DFT results

Calculations on epsilon-iron monosilicide with DFT-PBE yield a lattice constant a of 4.464 Å, a density of 6.267 g/cm³, a mean distance to the nearest neighbour of 2.286 Å and a shortest distance from Fe to another atom of 2.286 Å. In experiments on it, a = 4.49 Å (cubic) and the density is 6.1 g/cm³ (cubic, 298 K).
With DFT-PBEsol, we obtain for orthorhombic W2AlN3 in Immm, no. 71 (at 16 GPa) a lattice constant a of 2.788 Å, a lattice constant b of 4.104 Å, a lattice constant c of 9.481 Å, a density of 13.37 g/cm³, a mean distance to the nearest neighbour of 2.001 Å and a shortest distance from W to its first shell of neighbours of 2.093 Å.
Calculations on Ti2InC MAX phase with WC yield a density of states within about 0.2 eV of the Fermi level of 0.316 states/eV per atom.
With PBE+D3(BJ), we obtain for rhombohedral diantimony triselenide a bulk modulus of 41 GPa. In experiments on Sb2Se3 (Pnma), the bulk modulus is 30 GPa (powder, pressure-volume equation of state).
Calculations on VPt3 in Pm-3m (-0.5% biaxial strain in the (111) plane) with DFT-PBE (remark: doubtful) yield a mean Fermi velocity of 2.546 10⁵ m/s.
Calculations on hexagonal ordered TiTe0.25S0.75 in P-6m2, no. 187 (+1.5% shear strain between [1-100] and [11-20]) with DFT (LDA) yield a density of states within about 0.2 eV of the Fermi level of 0.663 states/eV per atom.
Calculations on SbBP2 in P3m1 with DFT (LDA) yield a formation energy of 0.2 eV/atom.
Calculations on monoclinic Cd2Hg2STe3 in Pm, no. 6 (+2.4% biaxial strain in the (100) plane) with DFT-PBEsol yield a longest distance from Hg to its first shell of neighbours of 2.870 Å and a strain normal to the (100) plane of -3.596 %.
Calculations on monoclinic WGeSi in Cm, no. 8 (+3% uniaxial strain along [010], other dimensions held) with SevenNet-0 (machine-learned potential) yield an energy relative to the unstrained cell of 9.571 meV/atom and a uniaxial stress, positive in tension of 6.810 GPa.
With DFT-PBEsol, we obtain for tetragonal WMoC in I-4m2, no. 119 (+1.6% uniaxial strain along [110]) a lattice constant a of 4.295 Å, a lattice constant c of 7.962 Å, a density of 13.20 g/cm³, a mean distance to the nearest neighbour of 2.066 Å, a shortest distance from W to its first shell of neighbours of 2.050 Å and a longest distance from W to its first shell of neighbours of 2.149 Å.
With DFT-PBEsol, we obtain for GeHf5N8 in Pm a calculated band gap of 1.2 eV.
With rigid-ion Morse (force field), we obtain for orthorhombic MgZnSiO4 in Imma, no. 74 (+1.6% biaxial strain in the (001) plane, other dimensions held) an energy relative to the unstrained cell of 5.431 meV/atom and a mean in-plane stress, positive in tension of 5.259 GPa.
With DFT (r2SCAN), we obtain for orthorhombic La2TiO5 (-2% biaxial strain in the (010) plane) a lattice constant a of 10.81 Å, a lattice constant b of 3.994 Å, a lattice constant c of 11.21 Å, a density of 5.569 g/cm³, a mean distance to the nearest neighbour of 2.056 Å and a shortest distance from Ti to its first shell of neighbours of 1.778 Å. Experiment gives La2TiO5 (Pnma) a = 11.007, b = 3.944, c = 11.4 Å (293 K, diffraction, on the paper's own axes). Experiment gives unstrained La2TiO5 (Pnma) a density of 5500 kg/m³.
With DFT-PBE, we obtain for rock-salt SrS in Fm-3m (+2.4% biaxial strain in the (110) plane) a volume of 29 Å³/atom. In the lab, unstrained SrS (Fm-3m) shows a volume of 27.27 Å³/atom (diffraction).
Calculations on hexagonal ScMg2Se3F in P-6m2, no. 187 (-1.5% biaxial strain in the (0001) plane) with rSCAN yield a calculated smallest direct gap of 1.734 eV.
With DFT-PBE, we obtain for monoclinic ordered Ta0.5Nb0.5P in Cm, no. 8 (at 3 GPa) a calculated band gap of 0.0 eV.
Calculations on tetragonal Y6GaC2Pb in P4/mmm, no. 123 with DFT-PBE yield a density of states at the Fermi level of 0.316 states/eV per atom.
With MACE-MPA-0 (machine-learned potential), we obtain for tetragonal SrAl2HfO6 in P4/mmm, no. 123 a volume of 10 Å³/atom.
Calculations on a 2D form of Ti2SSe2Te with DFT-PBE (remark: doubtful) yield a work function of 5.2 eV.
Calculations on rhombohedral Co3Ge2S2 in R-3m, no. 166 with DFT-PBEsol yield a lattice constant a of 5.099 Å, a lattice constant c of 12.30 Å, a density of 6.948 g/cm³, a mean distance to the nearest neighbour of 2.238 Å, a shortest distance from Co to its first shell of neighbours of 2.119 Å and a longest distance from Co to its first shell of neighbours of 2.119 Å.
Calculations on a sheet of BiAsSe2Te with TPSS (remark: doubtful) yield an ionization potential of 5.9 eV.
With DFT-PBEsol, we obtain for trigonal TiWTaC3 in P3m1, no. 156 (-1% biaxial strain in the (0001) plane) a lattice constant a of 3.054 Å, a lattice constant c of 7.613 Å, a density of 12.11 g/cm³, a mean distance to the nearest neighbour of 2.164 Å, a shortest distance from Ta to its first shell of neighbours of 2.187 Å and a longest distance from Ta to its first shell of neighbours of 2.202 Å.
With DFT-PBEsol, we obtain for antifluorite dimagnesium silicide (on the lattice of Mg2Ge) (remark: doubtful: the gap is so narrow that the bands may be crossed or inverted) a calculated band gap of 0.1 eV. In experiments on unstrained Mg2Si (Fm-3m), the band gap is 0.78 eV (optical indirect gap).
With r2SCAN+rVV10, we obtain for a 2D form of ZrSn3S8 an ionization potential of 7.0 eV.
With SCAN, we obtain for cubic cobalt(II) chromite in F-43m, no. 216 a largest spin moment on one atom of 2.855 μB.
With DFT-PBEsol, we obtain for rhombohedral ordered OsGe0.25Si0.75 in R3, no. 146 (+3% biaxial strain in the (11-20) plane, other dimensions held) an energy relative to the unstrained cell of 37.03 meV/atom and a mean in-plane stress, positive in tension of 13.60 GPa.
Calculations on orthorhombic bismuth scandium oxide in Pnma, no. 62 (+3% uniaxial strain along [100], other dimensions held) with DFT-PBEsol yield a mean distance to the nearest neighbour of 2.154 Å, a shortest distance from Sc to its first shell of neighbours of 2.115 Å and a longest distance from Sc to its first shell of neighbours of 2.161 Å.
With GFN1-xTB (tight binding), we obtain for SiSn in P63mc a volume of 27 Å³/atom.
Calculations on KAuBrI in R3m (at 1.5 GPa) with GLLB-SC (remark: doubtful) yield a hole mass (harmonic mean over directions) of 0.246 m_e.
With DFT (r2SCAN), we obtain for Ta3Sn in Pm-3n a calculated band gap of 0.0 eV. As measured, it has a band gap of 0 eV (A15, a metal, no gap).
Calculations on Ge5SiN8 in I-4 (-4.5% biaxial strain in the (100) plane, other dimensions held) with optB88-vdW yield a calculated band gap of 3.1 eV.
With rev-vdW-DF2, we obtain for a sheet of TiSnS4 (on the lattice of ZrSnS4) an ionization potential of 6.7 eV.